DFT results

According to HSE06@PBE, a (001)-oriented diamond cubic silicon surface (space group Fd-3m, no. 227) (H-terminated 5.4 Å slab) has an electron affinity of 3.08 eV.
At the PBEsol level, monoclinic ZnN2H4Se (space group P21, no. 4) shows a calculated maximum bandgap in the neighbourhood of the Fermi energy of 2.434 eV and a calculated E_LUMO − E_HOMO of 2.434 eV.
According to PBEsol, an atomically thin sheet of Mg3Br5Cl has an average nearest-neighbor distance of 2.596 Å, a thickness t measured between outermost atomic centres of 3.033 Å, a cell parameter a of 6.545 Å, an average distance d_avg from Cl to the 3 nearest atoms of 2.518 Å and an average distance d_avg from Br to the 3 nearest atoms of 2.662 Å.
At the PBEsol level, a (0001)-oriented hexagonal copper(II) sulfide surface (5.4-Å-thick slab) shows a near-Fermi-level density of states (DOS, window half-width ≈ 0.2 eV) of 0.539 states/eV per atom.
According to PBE+D3(BJ), a neutral selenium antisite on the sulfur site (Se_{S}) (site 3 of 5) in trigonal NbMo3S5Se3 (space group P3m1, no. 156) (cell size N_atoms = 36) has a mean outward relaxation of the nearest neighbours around the defect of 0.043 Å and a largest displacement of a host atom of 0.052 Å.
According to PBE, a neutral native nitrogen interstitial (N_{i}) in monoclinic In4AlGaN6 (space group Cm, no. 8) (36 atoms per supercell, pure elements as reference) has an E_form of 2.98 eV.
At the PBEsol level, an indium atom occupying a manganese lattice site (In_{Mn}) in hexagonal K6MnO4 (space group P63mc, no. 186) (1 out of 4) shows a substitution energy E_sub of 0.14 eV.
At the optB88-vdW level, a sheet of HfNBr (space group Pmmn) (1 layer) shows an electron affinity of 4.14 eV.
According to SevenNet-l3i5 (machine-learned potential), a (110)-oriented C1b NiMnSb surface (10.3-Å-thick slab) has a surface formation energy of 1.21 J/m^2.
According to HSE06@PBE, a (11-20)-oriented hexagonal RbLiO surface (space group P63/mmc, no. 194) (3.4-Å-thick slab) has an electron affinity of 0.87 eV.
According to PBEsol, a tin atom occupying an aluminum lattice site (Sn_{Al}) (next to 2 As and 2 P) in orthorhombic Al3P2As (space group Imm2, no. 44) (1 out of 15) has a substitution energy E_sub of 1.76 eV.
At the PBE level, a (100)-oriented orthorhombic ordered Ta0.5Nb0.5N surface (space group Imm2, no. 44) (5.9-Å-thick slab) shows a near-Fermi-level density of states (DOS, window half-width ≈ 0.2 eV) of 0.636 states/eV per atom.
At the SevenNet-0 (machine-learned potential) level, monoclinic ordered In4Se2.75S0.25 (space group Pm, no. 6) (remark: doubtful: it relaxed to a cell whose proportions differ from the given one's by over 8%) shows an enthalpy of formation of -0.44 eV per atom.
At the LDA level, a (100)-oriented tetragonal ordered In0.75Ga0.25Te surface (space group I-42m, no. 121) (12.3-Å-thick slab) shows a VBM depth below vacuum of 4.83 eV.
According to PBEsol, tetragonal gallium phosphide (space group I-4m2, no. 119) (biaxially strained by +2.4% in the (001) plane) has a calculated maximum bandgap in the neighbourhood of the Fermi energy of 1.078 eV and a calculated E_LUMO − E_HOMO of 1.078 eV. Experimentally, unstrained GaP (zinc blende, F-43m) has a band gap of 2.34 eV (10 K).
At the PBE+D3(BJ) level, a neutral S vacancy (site 3 of 6) in HfZrS3Se (space group P3m1) (36-atom cell) shows a calculated E_LUMO − E_HOMO of 0.000 eV.
At the PBE+D3 level, Al3In5P2As2Sb4 (space group Cm) shows an enthalpy of formation of -0.21 eV per atom.
According to PBEsol, a scandium atom occupying a vanadium lattice site (Sc_{V}) in monoclinic Hf2VTiSi4 (space group Pm, no. 6) (1 out of 4) has a near-Fermi-level density of states (DOS, window half-width ≈ 0.4 eV) of 0.435 states/eV per atom.
At the HSE06@PBE level, the (001) surface of BiSeCl (space group Pnma) (11.2 Å film) shows an electron affinity of 3.97 eV.
At the r2SCAN level, tetragonal Li2MnCoP2 (space group P-4m2, no. 115) shows a near-Fermi-level density of states (DOS, window half-width ≈ 0.4 eV) of 0.474 states/eV per atom.
According to PET-OMat-S (machine-learned potential), Cd2Sn4S3Se3 (space group P2/m) has an average volume per atom of 25.1 Å³ per atom.
According to PBEsol, a (110)-oriented monoclinic indium disilicate surface (space group C2/m, no. 12) (15.6-Å-thick slab) has an electron affinity of 5.02 eV.
According to r2SCAN, monoclinic In2Al3Ga3As8 (space group C2, no. 5) has an enthalpy of formation of -0.48 eV per atom.
According to PBEsol, hexagonal ReFe3 (space group P63/mmc, no. 194) has a near-Fermi-level density of states (DOS, window half-width ≈ 0.4 eV) of 1.007 states/eV per atom.
According to PET-OMat-S+D3(BJ) (machine-learned potential), a hafnium atom occupying a tin lattice site (Hf_{Sn}) in trigonal Sn2PtSe6 (space group P-3m1, no. 164) (1 out of 8) has a substitution energy E_sub of -2.44 eV.
At the LDA level, Sn substituting for In in InGaSbAs (space group R3m) (1 in 7) (remark: doubtful) shows a near-Fermi-level density of states (DOS, window half-width ≈ 0.4 eV) of 0.173 states/eV per atom.
According to PBEsol, a (0001)-oriented D019 Fe3Ge surface (space group P63/mmc, no. 194) (4.2-Å-thick slab) has a surface formation energy of 1.88 J/m^2.
At the PBE level, hexagonal Y4SbAsS3 (space group P-6m2, no. 187) shows a ΔE_mix vs. P-6m2 Y4As2S3 and P-6m2 Y4Sb2S3 of 18.23 meV atom⁻¹.
At the PBE level, a neutral missing silicon atom (V_{Si}) (site 1 of 11) in trigonal GeSi11 (space group P3m1, no. 156) (cell size N_atoms = 48) shows a mean outward relaxation of the nearest neighbours around the defect of 0.417 Å and a largest displacement of a host atom of 0.677 Å.
According to rVV10, trigonal ScVBr6 (space group P-31m, no. 162) has a cell parameter a of 6.516 Å and a lattice parameter c of 6.383 Å.
At the HSE06@PBE level, neutral interstitial oxygen (O_{i}) in rhombohedral Ge2SiN4 (space group R3m, no. 160) (cell size N_atoms = 28) shows a calculated maximum bandgap in the neighbourhood of the Fermi energy of 2.591 eV and a calculated E_LUMO − E_HOMO of 2.591 eV.
According to r²SCAN+rVV10, a (110)-oriented zinc-blende aluminum phosphide surface (space group F-43m, no. 216) (3.9-Å-thick slab) has a VBM depth below vacuum of 6.30 eV.